DFT results

Task: estimate the GGA-PBEsol result for sodium tetrathiotantalate (I-43m, cubic).
Answer: hole mass (harmonic mean over directions) 0.819 m_e

When unstrained Cd4SiS6 (monoclinic, Cc) is measured, the band gap is 2.75 eV.
Task: estimate the PBE+D4 result for Cd4SiS6 (Cc) (+4.5% shear strain between [010] and [001]).
Answer: calculated smallest direct gap 1.540 eV

In experiments on unstrained Cu2NiSn (Fm-3m), the volume is 13.26 Å³/atom (diffraction).
Task: estimate the GGA-PBEsol result for Cu2NiSn (Amm2, orthorhombic) (-1% (001) biaxial strain).
Answer: volume 13 Å³/atom

Q: What does r2SCAN meta-GGA give for Ba4PbSn5O15 (P4/mmm, tetragonal)?
A: The volume is 14 Å³/atom.

Task: estimate the MACE-MPA-0 (machine-learned potential) result for L10 TiGa ([001] axis strained by +2.4%, remaining dimensions unchanged) (remark: without LO-TO splitting).
Answer: highest zone-center phonon 222 cm-1

Q: What does GGA-PBE give for TiYAl2O6 (P-3m1)?
A: The lattice constant a is 3.311 Å, the lattice constant c is 11.65 Å, the density is 4.306 g/cm³, the mean distance to the nearest neighbour is 1.935 Å, the shortest distance from Al to its first shell of neighbours is 1.857 Å and the longest distance from Al to its first shell of neighbours is 1.911 Å.

Measurements on AlSb (F-43m) find a band gap of 1.68 eV (27 K).
Task: estimate the PBE0 result for wurtzite AlSb (P63mc).
Answer: calculated band gap 2.2 eV

Task: estimate the r²SCAN+rVV10 result for Sn2SSe (Pmn21, orthorhombic).
Answer: volume 26 Å³/atom

Task: estimate the GW (G0W0 from PBE) result for ScInAlN3 (P3m1, trigonal) (+2% (0001) biaxial strain).
Answer: calculated band gap 2.8 eV

Q: What does SevenNet-l3i5 (machine-learned potential) give for RhPtTi2 (P4/mmm) (remark: without LO-TO splitting)?
A: The highest zone-center phonon is 254 cm-1.

As measured, CdSe (P63mc) has a C33 of 84.3 GPa (hexagonal, single crystal, 298 K), a C44 of 13.4 GPa, a Poisson's ratio of 0.37, a longitudinal speed of sound of 3.63 km/s, a transverse speed of sound of 1.622 km/s (polycrystal, 295 K, ultrasonic pulse-echo) and a Debye temperature of 181 K.
Task: estimate the GGA-PBEsol result for wurtzite CdSe (P63mc).
Answer: elastic constant C33 83.78 GPa, elastic constant C44 13.03 GPa, Poisson's ratio (Hill average) 0.369, longitudinal speed of sound in a polycrystal 3.588 km/s, transverse speed of sound in a polycrystal 1.635 km/s and elastic Debye temperature 180.6 K

Q: What does MACE-MPA-0 (machine-learned potential) give for cesium dihydrogen arsenate (P21/m, monoclinic) (under uniaxial strain of +0.5% in the [100] direction)?
A: The energy relative to the unstrained cell is 0.077 meV/atom and the uniaxial stress, positive in tension is 0.296 GPa.

Q: What does GGA-PBEsol give for PZT 50/50 (I4mm, tetragonal)?
A: The volume is 13 Å³/atom.

As measured, YScO3 (perovskite, Pnma) has a density of 4.931 g/cm³ (from unit-cell volume).
Task: estimate the r2SCAN meta-GGA result for YScO3 (R-3c).
Answer: lattice constant a 5.647 Å, lattice constant c 13.61 Å, density 4.822 g/cm³, mean distance to the nearest neighbour 2.106 Å and shortest distance from Sc to another atom 2.086 Å

Task: estimate the PBE+U result for HfTi3O8 (P2/m) (-1% biaxial strain in the (100) plane).
Answer: calculated smallest direct gap 2.433 eV

Task: estimate the SevenNet-l3i5 (machine-learned potential) result for CdSc2O4 (I-4, tetragonal).
Answer: volume 18 Å³/atom